Compound  Space group  Functional  Result  measured
Hf<sub>3</sub>Zr<sub>2</sub>Sb<sub>3</sub>  P6<sub>3</sub>/mcm, #193  r²SCAN+rVV10  magnetic moment per atom 0.00 μB/atom  -
Au<sub>2</sub>SbS<sub>2</sub>  C2/m, #12  hybrid DFT (HSE06)  calculated lowest direct bandgap 1.63 eV  -
hexagonal perovskite NaBa<sub>3</sub>Ru<sub>2</sub>O<sub>9</sub>  -  DFT (r2SCAN)  magnetic moment per atom 0.00 μB/atom  -
Ca<sub>2</sub>Pt<sub>2</sub>Cd  Immm, #71  DFT (r2SCAN)  theoretical density 8.69 g/cm³; energy relative to competing phases -29 meV/atom; cohesive energy of the solid 4.21 eV per atom; DOS(E<sub>F</sub>) 0.41 per eV per atom  -
CsNaPdBi2  Cmcm  r²SCAN+rVV10  magnetic moment per atom 0.00 μB/atom  -
I<sub>6</sub>BrCl  P-1, #2  r²SCAN+D4  V/N 41.0 Å^3/atom  -
NiMnO(AsO4)  C2/c  PBE+U  V/N 12.1 Å^3/atom  -
AgCuCl<sub>4</sub>  P2<sub>1</sub>/c, #14  hybrid DFT (HSE06)  calculated band gap 0.25 eV  -
MnRhIr  P4mm, #99  DFT (r2SCAN)  E<sub>f</sub> -0.30 eV per atom  -
LiScZrO4  Pmn21  DFT (r2SCAN)  theoretical density 4.12 g/cm³; cohesive energy of the solid 6.65 eV per atom  -
LuAlB<sub>8</sub>  Cmmm, #65  DFT (PBE)  magnetic moment per atom 0.00 μB/atom  -
Ag<sub>2</sub>RuTaO<sub>6</sub>  R-3, #148  hybrid DFT (HSE06)  V/N 11.6 Å^3/atom  -
Rb<sub>2</sub>BeP<sub>2</sub>  Cmc2<sub>1</sub>, #36  r²SCAN+rVV10  magnetic moment per atom 0.00 μB/atom  -
Cs<sub>2</sub>RbMnCl<sub>5</sub>  I4/mcm, #140  DFT (PBE)  E<sub>f</sub> -1.74 eV per atom  -
GdYCo4B4  P4/mmm, #123  DFT (r2SCAN)  bulk modulus K 153 GPa  -
Mn<sub>2</sub>O<sub>3</sub>  Iba2, #45  r²SCAN+rVV10  noncollinear (NCL) energy gain ΔE vs. the lowest collinear (CL) state 0.0 meV per magnetic atom; energy gain of noncollinear order at fixed geometry 0.0 meV per magnetic atom; energy lowering from the most stable planar or collinear to a non-coplanar spin structure 0.0 meV per magnetic atom; energy lowering from the trial's own spin structure to the most stable one found, whether collinear or non-collinear 0.0 meV per magnetic atom; net magnetisation per magnetic atom with non-collinear spins allowed 0.00 μ_B; magnetization allowing for noncollinear spins 0.00 T  -
Mg<sub>2</sub>ZnN<sub>2</sub>  C2/c, #15  DD-r²SCANH with spin-orbit coupling  excess of the smallest direct bandgap over the fundamental bandgap at the DD-r2SCANH level 0.02 eV  -
Cs<sub>2</sub>NaBr<sub>3</sub>  Pmmm, #47  r²SCAN+rVV10  E<sub>f</sub> -1.91 eV per atom  -
La<sub>2</sub>NBr<sub>3</sub>  Ibam, #72  DFT (r2SCAN)  V/N 27.7 Å^3/atom  -
Zn<sub>4</sub>TlAs<sub>3</sub>  Amm2, #38  r²SCAN+rVV10  magnetic moment per atom 0.00 μB/atom  -
LiTlO2  I41/amd  DFT (r2SCAN)  V/N 12.0 Å^3/atom  -
InSiI<sub>5</sub>  C2/c, #15  r²SCAN+rVV10  theoretical density 4.35 g/cm³; energy relative to competing phases 69 meV/atom; cohesive energy of the solid 2.54 eV per atom  -
β-Li<sub>3</sub>VO<sub>4</sub>  -  r²SCAN+U  calculated band gap 4.48 eV  optical gap 3.87 eV (single crystal, UV-visible transmission edge)
Cl4FeRb  P21/m  r²SCAN+U+rVV10  V/N 28.8 Å^3/atom  Cl4FeRb (Pnma): volume 31.08 Å³/atom (293 K, diffraction)
Ba2ZrGeO6  R-3m  hybrid DFT (HSE06)  calculated lowest direct bandgap 5.05 eV  -
KNbSe<sub>2</sub>  P-6m2, #187  r²SCAN+rVV10  E<sub>f</sub> -1.20 eV per atom  -
Pb<sub>2</sub>PaO<sub>4</sub>Cl  P4/mmm, #123  r²SCAN+rVV10  bulk modulus K 88 GPa  -
Li3Mn2ReO6  C2/m  r²SCAN+U  E<sub>f</sub> -2.01 eV per atom  -
CrHfS<sub>2</sub>  Cmcm, #63  DFT (r2SCAN)  V/N 16.8 Å^3/atom  -
KAlH4  I41/a  DD-RSH-CAM  calculated smallest vertical gap relative to the band gap E<sub>g</sub>, both from DD-RSH-CAM 0.30 eV  -
TiVF6  P21/c  r²SCAN+U  largest atomic magnetic moment 2.11 μ_B; saturation magnetic polarisation J<sub>s</sub> 0.31 T; E(lowest non-FM order) − E(FM) 5 meV per magnetic atom  -
Mn3B4  Immm  DFT (PBE)  E<sub>f</sub> -0.40 eV per atom  formation enthalpy -0.35 eV/atom (orthorhombic, 298 K)